PW91 run on SnTiPb₂O₆ (#160), lattice fixed to that of Pb₂ZrSnO₆ finished: computed energy gap = 1.97 eV
PET-OMat-S (machine-learned potential) run on thiospinel Cr₂ZnS₄ finished: V/N = 18.1 Å³/atom; vs experimental value: volume 17.72 Å³/atom (diffraction)